Simulation summary

rhombohedral germanium telluride was studied in LDA, where its atomic volume equals 26.1 Å3/atom. As measured, GeTe (Fm-3m) has a volume of 26.81 Å³/atom (diffraction).
CdGe2SnO5 (space group No. 156) was studied in rVV10, where its atomic volume equals 15.1 Å3/atom.
Within PET-OMAD-S (machine-learned potential), Si5Ge3Sn2 (space group R3m) (at 0.5 GPa) is found to have an atomic volume of 23.0 Å3/atom.
ordered MgS0.5Se0.5 (space group No. 156) (uniaxial [0001] strain of +1%) was studied in PBEsol, where its average strain perpendicular to the loading direction equals -0.319 %.
Within PBE, Cu2NiSe3 (space group P-6m2) is found to have an atomic volume of 19.9 Å3/atom.
Within PBEsol, Ti2HfPb3O9 (space group No. 65) (P = 8 GPa) is found to have an atomic volume of 12.2 Å3/atom.
zinc-blende aluminum arsenide (space group No. 216) was studied in RPBE, where its calculated direct gap E_g,dir equals 1.705 eV. Experimentally, it has a smallest direct gap of 3.03 eV (zincblende, 300 K, excitonic gap, high impurity content, photoluminescence).
Mo3NbN4 (space group No. 187) was studied in PET-MAD-S 1.6 (machine-learned potential), where its atomic volume equals 10.2 Å3/atom.